Calculated properties

We ran GGA-PBEsol on the (110) surface plane of AlN (space group F$\bar{4}$3m) (10.8 Å thick film) and found that its theoretical min. direct gap is 2.665 eV. Experimentally, AlN (F-43m) has a smallest direct gap of 5.93 eV (film, spectroscopic ellipsometry).